Al₃As₂Sb (space group I4̄m2) (+1.5% strain along the [001] axis, no transverse cell relaxation) was studied in AM05, where its harmonic average of the effective mass of holes over crystal directions equals 0.199 m₀, its E(ε) − E(0) equals 1.602 meV atom⁻¹ and its axial stress under uniaxial loading (tensile positive) equals 1.401 GPa.

Within PET-MAD-S 1.6 (machine-learned potential), ordered Zr₀.₅Ti₀.₅O₂ (space group Cm) (+1.2% equibiaxial strain in (010)) is found to have an E(ε) − E(0) of 3.326 meV atom⁻¹ and a mean in-plane normal stress in the tension-positive convention of 3.304 GPa.

Within DFT (PBEsol), KH₂PO₃S (space group Cm) ((010)-plane biaxial strain: +1%, cell clamped out of plane) is found to have an average nearest-neighbor distance of 1.508 Å, a min. P–1NN distance of 1.555 Å and a d_max from P to its first coordination shell of 1.583 Å.

Within PET-OMat-S (machine-learned potential), LaLuAl2O6 (space group I-42m) is found to have a V/N of 11 Å³/atom.

Within LDA (VWN), CoMn (space group R3̄m) (+2.4% shear deformation between [112̄0] and [0001]) is found to have an average DOS within approximately ±0.2 eV of the Fermi level of 1.668 states/eV per atom and an avg. Fermi velocity vF of 3.222 10⁵ m/s.

WMoSe₂Te₂ (space group Cm) (-1.2% uniaxial deformation along [010]) was studied in rev-vdW-DF2, where its cell length a equals 28.14 Å, its cell parameter along the b axis equals 3.376 Å, its unit cell dimension c equals 5.914 Å, its mass density equals 8.377 g/cm^3, its average nearest-neighbor distance equals 2.604 Å and its min. Mo–1NN distance equals 2.543 Å.

Within MACE-MPA-0 (machine-learned potential), Ca₂Mg₄AsBi₃ (space group Cm) (+2.4% uniaxial deformation along [001]) is found to have an E(ε) − E(0) of 2.661 meV atom⁻¹ and an axial stress under uniaxial loading (tensile positive) of 1.240 GPa.

CuAl₂ (space group I4/mmm) was studied in DFT (PBEsol) (remark: without LO-TO splitting), where its highest Γ-point phonon frequency equals 277 cm⁻¹.

Cu₅NiSn₂ (space group Amm2) (7.5 GPa) was studied in RPBE, where its DOS at EF equals 0.371 states/eV per atom.

Experiment gives Ga3AlN4 (alloy, P63mc) a band gap of 3.95 eV (film, 106 nm, 300 K, spectroscopic ellipsometry). Ga3AlN4 (space group P3m1) (+1.2% biaxial strain in the (10-10) plane) was studied in DFT (PBE), where its theoretical direct gap Eg,dir equals 2.244 eV.

Hf₅C₄N (space group R3̄m) (+1.2% equibiaxial strain in (0001)) was studied in MACE-MPA-0 (machine-learned potential), where its V/N equals 13 Å³/atom.

Li₂NbOsS₆ (space group R3̄) (6 GPa) was studied in DFT (PBEsol), where its volumetric strain equals -7.456 %.

HfSSe (space group P3̄m1) (8 GPa) was studied in r2SCAN+rVV10, where its lowest Γ-point phonon frequency excluding acoustic modes (imaginary reported as negative) equals 42.00 cm⁻¹.

Within DFT (PBE), Li₄CoCuIn₂ (space group R3m) is found to have a net spin moment of 0.1 μ_B/atom.

CaHfCd₆ (space group P4/mmm) (-1.6% uniaxial deformation along [100]) was studied in RPBE, where its average DOS within approximately ±0.2 eV of the Fermi level equals 0.559 states/eV per atom.

SrZrN₂ (space group R3̄m) was studied in DFT-LDA, where its V/N equals 14 Å³/atom.